Calculated properties

When hydrophilite (CaCl2) is calculated with MACE-MPA-0 (a learned potential that was trained on PBE), at its own relaxed structure and not DFT's (remark: in space group P4_2/mnm), the heat of formation is -2.40 eV atom⁻¹. In the lab, CaCl2 (Pnnm) shows a formation enthalpy of -795 kJ/mol (hydrophilite, 298 K). When portlandite (Ca(OH)2) is calculated with r2SCAN, the bulk modulus K is 38 GPa. In experiments on it, the bulk modulus is 31.6 GPa (single crystal, Brillouin scattering). We ran vdW-DF3-opt2 on orthoferrite SmFeO3 (remark: 4f moments left out) and found that its μ_spin(Fe) is 3.49 Bohr magnetons. Measurements on SmFeO3 (Pnma) find an ordered moment of 3.692 μB (single crystal, for Fe, single-crystal neutron diffraction at 300 K). When rock-salt RbCl [Fm-3m] is calculated with r2SCAN, the heat of formation is -2.22 eV atom⁻¹. Experiment gives RbCl (Fm-3m) a formation enthalpy of -430.4 kJ/mol (rock-salt, 298 K). When KY(TeO3)2 [Pnma] is calculated with revPBE, the mean atomic volume is 20.0 A^3/atom. Measurements on KY(TeO3)2 (Pnma) find a volume of 17.39 Å³/atom (298 K, diffraction). When KB6 [Pm-3m, no. 221] is calculated with B3LYP, the calculated band gap is 0.00 eV. When spinel-type K2Hg(CN)4 is calculated with r2SCAN, the shear modulus of a randomly oriented polycrystal is 2.66 GPa, the polycrystalline Young's modulus E is 7.59 GPa, the polycrystalline Poisson's ratio ν is 0.427, the second-order elastic constant C11 is 22.3 GPa, the second-order elastic constant C12 is 14.7 GPa and the second-order elastic constant C13 is 14.7 GPa. When L12 TaRh3 [Pm-3m, no. 221] is calculated with r²SCANh, the heat of formation is -0.74 eV atom⁻¹.